DFT results

According to DFT-r2SCAN, Mg$_{3}$LiCu$_{2}$ (space group P4/mmm, no. 123) has a heat of formation of -0.07 eV per atom.

At the MACE-MPA-0 (machine-learned potential) level, NaPbCoH$_{6}$ (space group Cm, no. 8) (remark: doubtful: it relaxed to a cell whose proportions differ from the given one's by over 8%) shows an incompressibility of 19 GPa.

According to DFT-r2SCAN, MgCdCo2Ni2In2 (space group P-4m2) (at 4 GPa) has a density of states within about 0.2 eV of the Fermi energy of 0.492 states/eV per atom, a near-E$_{F}$ spin polarization of -23.58 % and a largest atomic spin magnetic moment of 1.478 Bohr magnetons.

At the DFT (LDA) level, GeClBr (space group C2/m, no. 12) (at 2 GPa) (remark: doubtful) shows a harmonic mean of the directional hole effective masses of 1.325 m_e.

According to r2SCAN+D3(BJ), MgGe$_{2}$ZnO$_{4}$ (space group Pmm2, no. 25) has a mass per unit volume of 5.358 g/cm3, a mean nearest-neighbour (NN) spacing of 1.997 angstrom, a lattice parameter a of 4.108 angstrom, a b-axis length of 4.495 angstrom, a c-axis lattice parameter of 5.017 angstrom and an average distance from the Ge site to its 5 nearest neighbors of 2.144 angstrom.

At the DFT-HSE06 level, In8P7Sb (space group P-4m2) shows a volume per atom of 26.7 Å³/atom.

According to HSE06+D3(BJ), TiZr$_{2}$S$_{5}$Se (space group Cm, no. 8) (biaxial ε$_{∥}$ = -1.5%, (001) plane) has a calculated bandgap of 1.07 eV.

According to PET-OMat-S (machine-learned potential), TaCr$_{2}$Ga (space group P4/mmm, no. 123) has a min. optical phonon freq. at Γ (imag. as negative) of 142.9 cm^-1.

At the DFT-HSE06 level, Ba$_{2}$CdF$_{6}$ (space group I4/mmm, no. 139) shows a calculated bandgap of 6.05 eV.

At the rev-vdW-DF2 level, SeO$_{2}$ (selenious anhydride) (space group Pmc2$_{1}$, no. 26) (biaxial ε$_{∥}$ = +1%, (010) plane) (remark: doubtful: it relaxed to a cell whose proportions differ from the given one's by over 8%) shows an electron effective mass of 0.94 m_e.

According to r2SCAN+D3(BJ), EuBr$_{3}$ (europium tribromide) (space group Cmcm, no. 63) has a density of states within about 0.2 eV of the Fermi energy of 0.852 states/eV per atom, a near-E$_{F}$ spin polarization of 84.17 % and a largest atomic spin magnetic moment of 6.131 Bohr magnetons.

According to PBEsol+DMFT, Ni$_{7}$Si (space group Fm$\bar{3}$m, no. 225) has a largest screened d-shell local moment in the paramagnetic phase of 0.262 Bohr magnetons, a maximum short-time (τ = 0) d-shell moment of 1.043 Bohr magnetons and a m*/m$_{band}$ of 1.861.

At the DFT-PBEsol level, rock-salt silver monofluoride (space group Fm$\bar{3}$m, no. 225) shows a calculated bandgap of 0.00 eV. Experiment gives it a band gap of 2.8 eV.

At the DFT-r2SCAN level, SrCaOsH6 (space group F-43m) shows a volume per atom of 11.4 Å³/atom.

According to DFT-r2SCAN, CaLu2O4 (space group Fd-3m) has a ν$_{VRH}$ of 0.325, a v$_{L}$ (polycrystal) of 5.258 km/s, a transverse acoustic velocity v$_{T}$ in polycrystalline form of 2.678 km/s and an elastic Debye temperature θ$_{D}$ of 362.7 K.

At the DFT-PBEsol level, TaWCo$_{6}$ (space group Pmm2, no. 25) (biaxial ε$_{∥}$ = +1%, (001) plane) shows a lattice parameter a of 4.096 angstrom, a b-axis length of 5.132 angstrom, a c-axis lattice parameter of 4.402 angstrom, a mass per unit volume of 12.89 g/cm3, a mean nearest-neighbour (NN) spacing of 2.478 angstrom and a d$_{min}$(W–first shell) of 2.521 angstrom.

At the DFT-PBEsol level, MgTi$_{2}$O$_{4}$ (space group Cmcm, no. 63) (+3% equibiaxial strain in (001), other strain components zero) shows a density of states within about 0.4 eV of the Fermi energy of 0.463 states/eV per atom, a strain energy of 24.42 meV per atom and an average in-plane stress (σ$_{xx}$ + σ$_{yy}$)/2 (tensile > 0) of 13.03 GPa.

At the WC level, TiNiCo$_{2}$ (space group P4/mmm, no. 123) (at 2.5 GPa) shows a net magnetic moment μ of 0.36 Bohr magnetons per atom.

According to r2SCAN+D3(BJ), CH$_{3}$Cl (space group P2$_{1}$/c, no. 14) (at 2 GPa) has a min. optical phonon freq. at Γ (imag. as negative) of 55.26 cm^-1.

At the DFT-r2SCAN level, MgSnCl6 (space group P312) shows a volume per atom of 23.2 Å³/atom.

According to rev-vdW-DF2, WMo2Se6 (space group P-6m2) (+3% biaxial strain in the (0001) plane, other dimensions held) has an electron effective mass of 0.71 m_e.

At the DFT-r2SCAN level, Ba2MgBi2 (space group Cmc21) shows a volume per atom of 40.5 Å³/atom.

At the DFT-PBEsol level, CuTi$_{2}$Sb$_{3}$ (space group P$\bar{4}$m2, no. 115) (shear strain of +1.8% between the [100] and [001] directions) shows a density of states within about 0.2 eV of the Fermi energy of 0.771 states/eV per atom, a strain energy of 0.990 meV per atom and a σ$_{shear}$ of 0.927 GPa.

According to DFT-r2SCAN, ZrSiSe4 (space group I41/amd) has a volume per atom of 25.0 Å³/atom.

At the TM level, VFeIr2 (space group Pmmm) shows a heat of formation of -0.31 eV per atom.

According to SCAN, Ir4MgZnHf2 (space group I4/mmm) (on the lattice of Ir4MgZnAl2) has a density of states within about 0.2 eV of the Fermi energy of 0.148 states/eV per atom.

According to DFT-HSE06, Ga$_{3}$AlBN$_{5}$ (space group R3m, no. 160) has a heat of formation of -0.64 eV per atom.

At the DFT-PBEsol level, Ag$_{4}$Mg$_{5}$Tl (space group P4/mmm, no. 123) (biaxial ε$_{∥}$ = +4.5%, (001) plane) (remark: doubtful) shows an imaginary part of the refractive index at 589 nm of 4.730.

At the DFT-PBEsol level, VCoSi (space group P$\bar{6}$2m, no. 189) shows a volume per atom of 11.7 Å³/atom. In the lab, VCoSi (Pnma) shows a volume of 12.23 Å³/atom (293 K, diffraction).

According to DFT-PBEsol, Co5Pt2Pd (space group R3m) (no spin) has a volume per atom of 12.0 Å³/atom.

According to DFT-HSE06, NiAgSn2 (space group P21/m) (on the lattice of NiCuSn2) has a calculated bandgap of 0.00 eV.

At the DFT-HSE06 level, Fr$_{2}$PtF$_{6}$ (space group Fm$\bar{3}$m, no. 225) shows a volume per atom of 22.6 Å³/atom.